Calculated properties

At the r²SCAN level, CaZnIrO$_5$ (C2/c, No. 15) shows a pressure coefficient of the band gap dE_g/dP of 34.5 meV/GPa, a calculated band gap volume deformation potential of -2.83 eV, a calculated dE_g^dir/d ln V of -2.55 eV, a fractional change in magnetic moment per fractional change in volume of 0.55 and a modulus of hydrostatic compression of 82.0 GPa.

According to r²SCAN, MgNb2Co3Sb3 (Cc) has a pressure coefficient of the band gap dE_g/dP of 4.0 meV/GPa, a calculated band gap volume deformation potential of -0.58 eV, a calculated dE_g^dir/d ln V of -0.66 eV and a modulus of hydrostatic compression of 146 GPa.

At the r2SCAN+rVV10 level, CaMg$_2$Sb$_2$ (P$\bar{3}$m1, No. 164) shows a pressure coefficient of the band gap dE_g/dP of -35.2 meV/GPa, a calculated band gap volume deformation potential of 1.56 eV, a calculated dE_g^dir/d ln V of -1.32 eV and a modulus of hydrostatic compression of 44.4 GPa.

According to r2SCAN+rVV10, C$_4$H$_{12}$CaO$_{10}$ (P$\bar{1}$, No. 2) has a pressure coefficient of the band gap dE_g/dP of -62.2 meV/GPa, a calculated band gap volume deformation potential of 2.16 eV, a calculated dE_g^dir/d ln V of 2.24 eV and a modulus of hydrostatic compression of 34.7 GPa.

At the r²SCAN level, Ba$_4$Zr$_3$TiO$_{12}$ (P4/mmm, No. 123) shows a pressure coefficient of the band gap dE_g/dP of 15.7 meV/GPa, a calculated band gap volume deformation potential of -2.60 eV and a modulus of hydrostatic compression of 166 GPa.

According to r²SCAN, CuZnP4O12 (C2/c) has a pressure coefficient of the band gap dE_g/dP of -8.9 meV/GPa, a calculated band gap volume deformation potential of 0.56 eV, a calculated dE_g^dir/d ln V of 0.56 eV, a fractional change in magnetic moment per fractional change in volume of -0.11 and a modulus of hydrostatic compression of 63.0 GPa.

According to r2SCAN+rVV10, panichiite ((NH$_4$)$_2$SnCl$_6$) has a pressure coefficient of the band gap dE_g/dP of -58.2 meV/GPa, a calculated band gap volume deformation potential of 1.28 eV, a calculated dE_g^dir/d ln V of 1.28 eV and a modulus of hydrostatic compression of 21.9 GPa. When it is measured, the bulk modulus is 13.6 GPa (single crystal, 292 K, from single-crystal elastic constants).

According to r²SCAN, ZrS$_2$ (Fd$\bar{3}$m, No. 227) has a pressure coefficient of the band gap dE_g/dP of -57.4 meV/GPa, a calculated band gap volume deformation potential of 2.51 eV, a calculated dE_g^dir/d ln V of 2.51 eV and a modulus of hydrostatic compression of 43.8 GPa. Experimentally, ZrS2 (P-3m1) has a bulk modulus of 32.7 GPa (powder, synchrotron XRD without pressure medium).

At the r²SCAN level, CaBiO3 (R3) shows a pressure coefficient of the band gap dE_g/dP of 29.4 meV/GPa, a calculated band gap volume deformation potential of -2.78 eV, a calculated dE_g^dir/d ln V of -3.24 eV and a modulus of hydrostatic compression of 94.5 GPa.

According to r²SCAN, Na$_2$PtO$_3$ (Fddd, No. 70) has a pressure coefficient of the band gap dE_g/dP of 32.9 meV/GPa, a calculated band gap volume deformation potential of -3.78 eV, a calculated dE_g^dir/d ln V of -4.06 eV and a modulus of hydrostatic compression of 115 GPa.

At the r2SCAN+rVV10 level, Ba$_2$YAlSe$_5$ (P$\bar{1}$, No. 2) shows a pressure coefficient of the band gap dE_g/dP of -79.9 meV/GPa, a calculated band gap volume deformation potential of 3.02 eV, a calculated dE_g^dir/d ln V of 2.55 eV and a modulus of hydrostatic compression of 37.8 GPa.

At the r2SCAN+U level, CaZn$_2$MnF$_8$ (I$\bar{4}$, No. 82) shows a pressure coefficient of the band gap dE_g/dP of -2.5 meV/GPa, a calculated band gap volume deformation potential of 0.21 eV, a calculated dE_g^dir/d ln V of 0.55 eV, a fractional change in magnetic moment per fractional change in volume of 0.00 and a modulus of hydrostatic compression of 84.8 GPa.

At the r²SCAN level, YZn3As3 (P63/mmc) shows a pressure coefficient of the band gap dE_g/dP of -28.9 meV/GPa, a calculated band gap volume deformation potential of 2.10 eV, a calculated dE_g^dir/d ln V of -2.10 eV and a modulus of hydrostatic compression of 72.5 GPa.

At the r2SCAN+U level, pyrochlore Er$_2$V$_2$O$_7$ (remark: 4f levels left out; 4f moments left out) shows a pressure coefficient of the band gap dE_g/dP of -1.2 meV/GPa, a calculated band gap volume deformation potential of 0.26 eV, a calculated dE_g^dir/d ln V of -0.38 eV, a fractional change in magnetic moment per fractional change in volume of 0.48 and a modulus of hydrostatic compression of 219 GPa.

According to r2SCAN+rVV10, C$_{13}$H$_{13}$NO$_2$S (P2$_1$, No. 4) has a pressure coefficient of the band gap dE_g/dP of -58.9 meV/GPa, a calculated band gap volume deformation potential of 0.71 eV, a calculated dE_g^dir/d ln V of 0.71 eV and a modulus of hydrostatic compression of 12.0 GPa.

According to r²SCAN, NaHSeO$_4$ (P2$_1$/c, No. 14) has a pressure coefficient of the band gap dE_g/dP of 46.0 meV/GPa, a calculated band gap volume deformation potential of -1.29 eV, a calculated dE_g^dir/d ln V of -1.36 eV and a modulus of hydrostatic compression of 28.2 GPa.

According to r2SCAN+rVV10, Rb$_2$CuBr$_3$ (Pnma, No. 62) has a pressure coefficient of the band gap dE_g/dP of 148 meV/GPa, a calculated band gap volume deformation potential of -2.95 eV, a calculated dE_g^dir/d ln V of -2.95 eV and a modulus of hydrostatic compression of 19.9 GPa.

At the r2SCAN+rVV10 level, C12H12F6N4Si (P-1) shows a pressure coefficient of the band gap dE_g/dP of -63.8 meV/GPa, a calculated band gap volume deformation potential of 1.47 eV, a calculated dE_g^dir/d ln V of 2.00 eV and a modulus of hydrostatic compression of 23.1 GPa.

At the r2SCAN+U level, Co$_2$Mn$_3$Ti(PO$_4$)$_6$ (P1, No. 1) shows a pressure coefficient of the band gap dE_g/dP of 2.4 meV/GPa, a calculated band gap volume deformation potential of -0.32 eV, a calculated dE_g^dir/d ln V of 0.17 eV, a fractional change in magnetic moment per fractional change in volume of 0.20 and a modulus of hydrostatic compression of 137 GPa.

At the r²SCAN level, Ho$_2$S$_3$ (Pnma, No. 62) (remark: 4f levels left out) shows a pressure coefficient of the band gap dE_g/dP of -40.8 meV/GPa, a calculated band gap volume deformation potential of 3.52 eV, a calculated dE_g^dir/d ln V of 3.52 eV and a modulus of hydrostatic compression of 86.3 GPa.

According to r²SCAN, SrGa$_2$O$_4$ (Ama2, No. 40) has a pressure coefficient of the band gap dE_g/dP of 18.9 meV/GPa, a calculated band gap volume deformation potential of -1.58 eV, a calculated dE_g^dir/d ln V of -1.58 eV and a modulus of hydrostatic compression of 83.9 GPa.

According to r2SCAN+rVV10, Ba$_4$Sb$_2$O (I4mm, No. 107) has a pressure coefficient of the band gap dE_g/dP of -50.7 meV/GPa, a calculated band gap volume deformation potential of 1.87 eV, a calculated dE_g^dir/d ln V of 1.87 eV and a modulus of hydrostatic compression of 36.8 GPa.

According to r²SCAN, Cr$_2$NiB$_2$ (Immm, No. 71) has a pressure coefficient of the band gap dE_g/dP of 8.9 meV/GPa, a calculated band gap volume deformation potential of -1.90 eV, a calculated dE_g^dir/d ln V of 1.93 eV, a fractional change in magnetic moment per fractional change in volume of 2.26 and a modulus of hydrostatic compression of 212 GPa.

At the r2SCAN+U level, CsV$_3$[BP$_2$O$_8$(OH)$_2$]$_2$·2H$_2$O (C2/m, No. 12) shows a pressure coefficient of the band gap dE_g/dP of 50.8 meV/GPa, a calculated band gap volume deformation potential of -3.70 eV, a calculated dE_g^dir/d ln V of -3.76 eV, a fractional change in magnetic moment per fractional change in volume of 0.06 and a modulus of hydrostatic compression of 72.9 GPa.